Computed values

Task: estimate the DFT-LDA result for ordered ZnSe0.75Te0.25 (space group P3m1).
Answer: incompressibility 66 GPa

Q: What does DFT (PBEsol) give for the Mo-Ag compound Mo7Ag (space group C2/m) (-1% equibiaxial strain in (001))?
A: The cell length a is 5.375 Å, the b-axis length is 8.761 Å, the c-axis length is 5.482 Å, the crystallographic density Dx is 10.57 g/cm^3, the nearest-neighbor distance averaged over all atoms is 2.652 Å and the shortest Mo nearest-neighbour distance is 2.632 Å.

Task: estimate the hybrid DFT (HSE06) result for CuAgCr2Ti2S8 (space group Imm2).
Answer: magnetization M 0.43 μB/atom

Task: estimate the DFT (PBEsol) result for BaFe2ZrO6 (space group P4/mmm).
Answer: magnetization M 0.51 μB/atom

Q: What does DFT (PBE) give for the Pd-Ni compound PdNi (space group P-6m2) (collinear AFM, moments changing sign from one (0001) plane to the next)?
A: The largest atomic spin magnetic moment is 0.754 μB and the ΔE relative to the ferromagnetic (FM) start is 51.50 meV per Ni atom.

Q: What does rVV10 give for CsCl-type MgPd (space group Pm-3m) (remark: doubtful)?
A: The mean carrier speed at the Fermi energy is 6.234 10⁵ m/s.

Task: estimate the DFT (PBEsol) result for Ga3N2Sb (space group P3m1).
Answer: mean density of states in a window of roughly ±0.4 eV centred on EF 0.185 states/eV per atom

Q: What does GFN1-xTB (tight binding) give for Ge8Si7C (space group Cm) (P = 4 GPa)?
A: The average volume per atom is 20.5 Å3/atom.

Task: estimate the PBE+D3(BJ) result for the gallium arsenide GaAs (space group P63/mmc).
Answer: incompressibility 78 GPa
As measured, GaAs (zincblende, F-43m) has a bulk modulus of 74.8 GPa.

Q: What does DFT (r2SCAN) give for ordered Ba0.5Sr0.5ZrO3 (space group Cmmm) (remark: doubtful: it includes the strain energy of another functional's geometry)?
A: The E_form is -3.61 eV/atom.

Task: estimate the PBEsol+D3 result for P (space group Cmce).
Answer: mean density of states in a window of roughly ±0.4 eV centred on EF 0.125 states/eV per atom

Q: What does PET-OMAD-S (machine-learned potential) give for Li3AsO4 (space group Pmn21) (under uniaxial strain of -1.2% in the [001] direction)?
A: The average volume per atom is 10.5 Å3/atom.

Task: estimate the DFT-LDA result for the hafnium silicide HfSi2 (space group Fm-3m).
Answer: mean density of states in a window of roughly ±0.2 eV centred on EF 0.769 states/eV per atom and mean carrier speed at the Fermi energy 5.115 10⁵ m/s

Task: estimate the DFT (r2SCAN) result for alpha-Si3N4 (under uniaxial strain of -2% in the [1-100] direction).
Answer: average volume per atom 10.3 Å3/atom
When unstrained Si3N4 (P31c) is measured, the volume is 10.49 Å³/atom (diffraction).

Task: estimate the DFT (r2SCAN) result for CoNi4Cu5 (space group P-6m2) (-2.25% biaxial strain in the (0001) plane, other dimensions held) (remark: doubtful).
Answer: mean density of states in a window of roughly ±0.2 eV centred on EF 1.004 states/eV per atom

Q: What does optB88-vdW give for Ta2NbW2C5 (space group C2/m)?
A: The mean density of states in a window of roughly ±0.2 eV centred on EF is 0.410 states/eV per atom.